First-principles data

| Compound | Space group | System | observed | Functional | Remark | Result |
|---|---|---|---|---|---|---|
| Ga2AlPAs2 | P3m1, No. 156 | neutral interstitial Cu, 24-atom cell | - | BLYP | - | computed occupied-unoccupied gap 0.000 eV |
| SrCu2N2 | P2/m | (110) surface, 7.5 Å film | - | PBEsol | - | mean density of states in a window of roughly ±0.2 eV centred on E_F 0.669 states/eV per atom |
| ZnCd3Se4O12 | P-1, No. 2 | - | - | PBEsol | - | formation enthalpy -1.06 eV atom⁻¹ |
| TaN (tantalum mononitride) | - | film, in (11-20) orientation,, about 7 Å thick, with W for the outermost Ta | - | LDA | - | workfunction 5.05 eV |
| RuIr (110) | P4/mmm, No. 123 | 3.8 Å film | - | PBE | - | mean density of states in a window of roughly ±0.2 eV centred on E_F 1.770 states/eV per atom |
| Ta2Nb2AsP3 | C2, No. 5 | Ti substitutional on Ta (site 2 of 2), 1 in 8 | - | PBE | - | computed occupied-unoccupied gap 0.000 eV |
| wolframite-type ScTaO4 | P2/c | (010) surface, 17.0 Å film | - | r2SCAN | - | IP 7.29 eV |
| Mg (magnesium metal) | R-3m, No. 166 | (10-11) face, 11.0 Å film | bulk Mg (hex, P63/mmc): band gap = 0 eV (a metal, no gap) | LDA | - | computed energy gap 0.00 eV |
| YScO3 | P21/m | (010) surface, 5.6 Å film | - | HSE06 | - | electron affinity (EA) 1.20 eV |
| NaCl-type sodium bromide (001) | - | 11.8 Å film | NaBr (Fm-3m): electron affinity = 0.4 eV (experimental parameter quoted from the review by Poole et al.) | PBE+D3 | - | electron affinity (EA) 2.08 eV |
| SnSiO4 (010) | Cmmm, No. 65 | 9.7 Å film | - | LDA | - | IP 7.31 eV |
| Al6P5As | Pm, No. 6 | neutral Al-site vacancy (site 2 of 6), 24-atom cell | - | PBEsol | doubtful: the moment doesn't fit the electron count, so bands are partly filled on this k-mesh | net μ_spin per cell 0.626 μ_B; maximum local spin moment 0.128 μ_B |
| trigonal Te | P3221 | neutral H interstitial, under +1.6% of biaxial strain in the (0001) plane, 27-atom cell | - | LDA | - | computed occupied-unoccupied gap 0.000 eV |
| CuAu-I AlInAs2 | - | - | - | PW91 | - | energy relative to the composition-weighted average of InAs and AlAs in their F-43m forms 14.96 meV atom⁻¹ |
| stishovite (silicon dioxide) | P4_2/mnm, No. 136 | (001) face, 6.7 Å film | SiO2 (amorphous): electron affinity = 0.9 eV (300 K, approximate) | r2SCAN | - | electron affinity (EA) 3.95 eV |
| InBPSb | P3m1 | - | - | PBE | - | computed energy gap 0.25 eV |